rigid-ion Morse (force field) gives infinite-layer CoCaO₂ (space group No. 123) (ε_[100] = -1%, uniaxial) a volume of 12.1 Å³ per atom. Experiment gives Re2Co21B6 (Fm-3m) a volume of 10.02 Å³/atom (diffraction). PBE gives the rhenium cobalt boride Re₂Co₂₁B₆ (space group No. 225) a volume of 9.8 Å³ per atom. PBE predicts that Ga₅AsSb₄ (space group No. 44) (ε_[100] = -1.5%, uniaxial) has a volume of 28.5 Å³ per atom. PET-OMat-S (machine-learned potential) gives ZrSi₂N₄ (space group No. 122) a volume of 10.7 Å³ per atom. SevenNet-0 (machine-learned potential) gives AlIn₃P₃As (space group No. 39) a volume of 25.5 Å³ per atom. PBEsol gives Ba3ZrTi2O9 (space group Cmm2) a volume of 13.4 Å³ per atom. PBEsol predicts that the gallium aluminum nitride GaAlN₂ (space group No. 156) (P = 5 GPa) has a volume of 10.7 Å³ per atom. LDA gives As₂SeTe₂ (space group No. 12) a volume of 25.4 Å³ per atom. PET-OMat-S (machine-learned potential) predicts that the Fe-Pt-Pd-Ni compound Fe₄PtPdNi₂ (space group No. 25) ((100) biaxial strain, ε = -1.5%) has a volume of 12.5 Å³ per atom. PBE+D3(BJ) gives B2NP (space group Cmm2) (at 4.5 GPa) a volume of 11.2 Å³ per atom. AM05 predicts that Mo₂V₂Ge₃Si₅ (space group No. 38) has a volume of 13.4 Å³ per atom. PBEsol predicts that Sr2SnZrO6 (space group P4/mmm) (at 6 GPa) has a volume of 13.2 Å³ per atom.